Calculated properties

Compound	Space group	System	Functional	Remark	Result	experiment
In2O3 (indium oxide)	No. 12	-3% uniaxial strain along [100]	HSE06	without LO-TO splitting	highest phonon wavenumber at q = 0 (without LO–TO splitting) 688 cm^-1	unstrained In2O3 (cubic bixbyite, Ia-3): highest zone-centre phonon = 636.2 cm⁻¹ (single crystal, 10 K, Raman spectroscopy)
yttrium palladium zinc silicide (Y3PdZn3Si2)	No. 189	-	HSE06	-	average DOS within approximately ±0.2 eV of the Fermi level 0.324 states/eV per atom	-
Mg-Al compound Mg4Al	No. 87	-	PBEsol	-	average volume per atom 21.1 Å³/atom	-
AlS (aluminum monosulfide)	No. 194	-	DD-RSH-CAM	-	computed Eg^dir 3.723 eV	-
Sr-Ga compound Sr5Ga	No. 123	-	HSE06	-	average DOS within approximately ±0.2 eV of the Fermi level 0.771 states/eV per atom	-
BaAlGaB2O7	R3	+1.2% uniaxial strain along [11-20]	r²SCAN	-	ε(0) 6.4	-
CsCl-type RhIn	Pm-3m	-	PET-OMAD-S (machine-learned potential)	without LO-TO splitting	highest phonon wavenumber at q = 0 (without LO–TO splitting) 176 cm^-1	-
barium lead oxide (BaPb3O4)	No. 107	-	r²SCAN	doubtful: it relaxed to a cell whose proportions differ from the given one's by over 8%	average electron effective mass 0.71 m0	-
LiScAlBiO6	No. 146	-	MACE-MPA-0+D3(BJ) (machine-learned potential)	-	shear modulus (VRH average) 65.43 GPa; E_Hill 168.8 GPa; elastic constant C11 229.6 GPa; elastic constant C12 98.90 GPa; elastic constant C13 80.68 GPa; elastic constant C33 226.1 GPa	-
vanadium nickel antimonide (VNiSb)	No. 216	at 2.5 GPa	PBEsol	-	total magnetic moment per atom 0.65 μB per atom	-
HgCd4STe4	No. 160	-	r²SCANh	-	computed bandgap energy 0.77 eV	-
CuNO3	R-3c	-	HSE06	-	average volume per atom 10.8 Å³/atom	-
cesium iron fluoride (CsFeF6)	No. 166	-	WC	-	frequency of the lowest Γ-point optical mode (negative values denote imaginary frequencies) 22.33 cm^-1	-
V-Mo-Ir compound V2MoIr	No. 225	-	HSE06	-	computed bandgap energy 0.00 eV	-
sodium lead iodide (Na2PbI4)	No. 65	+2.4% biaxial strain in the (001) plane	LDA	-	E_strain 3.425 meV/atom; average in-plane stress (tensile positive) 0.629 GPa	-
Al6GaN3As4	R3m	-	PBEsol	-	average volume per atom 17.0 Å³/atom	-
Pd-Cu compound Pd3Cu5	No. 65	-	HSEsol	-	average volume per atom 12.7 Å³/atom	-
In2Al3As2Sb3	No. 160	-	optB86b-vdW	-	E_f -0.18 eV atom⁻¹	-
Be2CdS2Se	No. 36	-	AM05	-	direction-averaged hole mass mh (harmonic mean) 0.428 m0	-
sodium lithium oxide (NaLi2O3)	No. 155	-	HSE06	doubtful: the cell and its end members may not have kept one structure	ΔH_mix relative to LiO (P-6m2) and NaO (P-6m2) 112.6 meV/atom	-
barium zinc indium germanide (BaZnIn2Ge)	No. 44	-	PET-OMat-S (machine-learned potential)	-	incompressibility 37 GPa	-
hafnium vanadium platinum sulfide (HfV2PtS8)	No. 12	on the lattice of HfSn2PtS8	MVS	-	average DOS within approximately ±0.4 eV of the Fermi level 0.479 states/eV per atom; spin polarization P close to the Fermi level 85.72 %; max. atomic spin moment ms 1.182 Bohr magnetons	-
LiTlZrF6	P312	-	PBEsol	-	E_f -3.14 eV atom⁻¹	-
Mg-Ti-Ag compound Mg3TiAg4	No. 123	on the lattice of Mg3ScAg4	r²SCAN	-	average nearest-neighbour interatomic distance 2.865 Å; mean bond length between the Ti site and its 8 nearest neighbours 2.840 Å	-